In2SiSTe2 (space group P3m1) by PET-MAD-S 1.6 (machine-learned potential) (remark: without LO-TO splitting) => maximum zone-center phonon frequency (no LO-TO splitting) 271 cm^-1
MgCd3STe3 (space group R3m) by PET-OMat-S (machine-learned potential) (remark: without LO-TO splitting) => maximum zone-center phonon frequency (no LO-TO splitting) 271 cm^-1
RuNi6Ag3 (space group P3m1) by MACE-MPA-0 (machine-learned potential) (remark: without LO-TO splitting) => maximum zone-center phonon frequency (no LO-TO splitting) 255 cm^-1
La2Cu2AlInGa4 (space group Pmm2) by DFT-PBEsol (remark: without LO-TO splitting) => maximum zone-center phonon frequency (no LO-TO splitting) 289 cm^-1
Rh2In2Sn (space group P-3m1) by PET-OMAD-S (machine-learned potential) (remark: without LO-TO splitting) => maximum zone-center phonon frequency (no LO-TO splitting) 194 cm^-1
La2CoNiC (space group P4/mmm) by DFT-HSE06 (remark: without LO-TO splitting) => maximum zone-center phonon frequency (no LO-TO splitting) 788 cm^-1
CoCu2Al3 (space group P-3m1) by MACE-MPA-0 (machine-learned potential) (remark: without LO-TO splitting) => maximum zone-center phonon frequency (no LO-TO splitting) 317 cm^-1
In4GaScN6 (space group P3) by SevenNet-l3i5+D3(BJ) (machine-learned potential) (remark: without LO-TO splitting) => maximum zone-center phonon frequency (no LO-TO splitting) 586 cm^-1
Na2TlPO4 (space group I-42m) by SevenNet-l3i5 (machine-learned potential) (remark: without LO-TO splitting) => maximum zone-center phonon frequency (no LO-TO splitting) 928 cm^-1
Al2GeSe (space group I-42d) by DFT-PBEsol (remark: without LO-TO splitting) => maximum zone-center phonon frequency (no LO-TO splitting) 387 cm^-1
CaTiN2O8 (space group C2/m) by MACE-MPA-0 (machine-learned potential) (remark: without LO-TO splitting) => maximum zone-center phonon frequency (no LO-TO splitting) 1056 cm^-1
CS14 (space group R-3m), under an applied pressure of 1.5 GPa by MACE-MPA-0+D3(BJ) (machine-learned potential) (remark: doubtful: it relaxed to a cell whose proportions differ from the given one's by over 8%; without LO-TO splitting) => maximum zone-center phonon frequency (no LO-TO splitting) 1511 cm^-1
AsAt3 (space group R-3) by HSE06+D3(BJ) (remark: without LO-TO splitting) => maximum zone-center phonon frequency (no LO-TO splitting) 191 cm^-1
FePd3 (space group I4/mmm) by DFT (LDA) (remark: without LO-TO splitting) => maximum zone-center phonon frequency (no LO-TO splitting) 235 cm^-1
Ca2SeF2 (space group P-3m1) by DFT-PBEsol (remark: without LO-TO splitting) => maximum zone-center phonon frequency (no LO-TO splitting) 312 cm^-1
AuAs3O6 (space group P2/m) by DFT-r2SCAN (remark: without LO-TO splitting) => maximum zone-center phonon frequency (no LO-TO splitting) 639 cm^-1
C4Te6 (space group P21/c) by r²SCAN+D3(BJ) (remark: without LO-TO splitting) => maximum zone-center phonon frequency (no LO-TO splitting) 1404 cm^-1
MnFeGa (space group Pnma) by DFT-r2SCAN (remark: without LO-TO splitting) => maximum zone-center phonon frequency (no LO-TO splitting) 288 cm^-1
MgSn3 (space group Pm-3m) by DFT-r2SCAN (remark: without LO-TO splitting) => maximum zone-center phonon frequency (no LO-TO splitting) 139 cm^-1
Rb2TlBr3 (space group Immm) by DFT-PBEsol (remark: without LO-TO splitting) => maximum zone-center phonon frequency (no LO-TO splitting) 102 cm^-1
AgHg2AlSe2S2 (space group P1) by PET-OMAD-S (machine-learned potential) (remark: without LO-TO splitting) => maximum zone-center phonon frequency (no LO-TO splitting) 409 cm^-1
MgHf2B6 (space group P6/mmm) by PET-MAD-S 1.6 (machine-learned potential) (remark: without LO-TO splitting) => maximum zone-center phonon frequency (no LO-TO splitting) 679 cm^-1
Mg2HfAsO6 (space group R3) by SevenNet-0 (machine-learned potential) (remark: without LO-TO splitting) => maximum zone-center phonon frequency (no LO-TO splitting) 712 cm^-1
C2H8FN4O4P (space group Cc) by PET-MAD-S 1.6+D3(BJ) (machine-learned potential) (remark: without LO-TO splitting) => maximum zone-center phonon frequency (no LO-TO splitting) 3575 cm^-1
Pt2Tl3 (space group P-3m1) by HSE12s (remark: without LO-TO splitting) => maximum zone-center phonon frequency (no LO-TO splitting) 146 cm^-1
C3H9In (space group P42/n) by PET-OMat-S+D3(BJ) (machine-learned potential) (remark: without LO-TO splitting) => maximum zone-center phonon frequency (no LO-TO splitting) 3092 cm^-1
Al2In6P2Sb5As (space group Cm) by PET-OMAD-S (machine-learned potential) (remark: without LO-TO splitting) => maximum zone-center phonon frequency (no LO-TO splitting) 313 cm^-1
TiCu2Al4 (space group R-3m) by MACE-MPA-0 (machine-learned potential) (remark: without LO-TO splitting) => maximum zone-center phonon frequency (no LO-TO splitting) 323 cm^-1
Ta3NbRu3Co (space group Amm2) by MACE-MPA-0 (machine-learned potential) (remark: without LO-TO splitting) => maximum zone-center phonon frequency (no LO-TO splitting) 211 cm^-1
CO2-III (space group Cmce), at 6 GPa by r²SCAN+D3(BJ) (remark: without LO-TO splitting) => maximum zone-center phonon frequency (no LO-TO splitting) 2417 cm^-1 [measured: CO2 (alpha-CO2 (cubic), Pa-3): highest zone-centre phonon = 2344 cm⁻¹ (film, 65 K, infrared transmission spectroscopy)]
Sc3Sb2Se (space group Immm) by DFT-HSE06 (remark: without LO-TO splitting) => maximum zone-center phonon frequency (no LO-TO splitting) 250 cm^-1
KTlZn2P2 (space group P-3m1) by DFT-r2SCAN (remark: without LO-TO splitting) => maximum zone-center phonon frequency (no LO-TO splitting) 342 cm^-1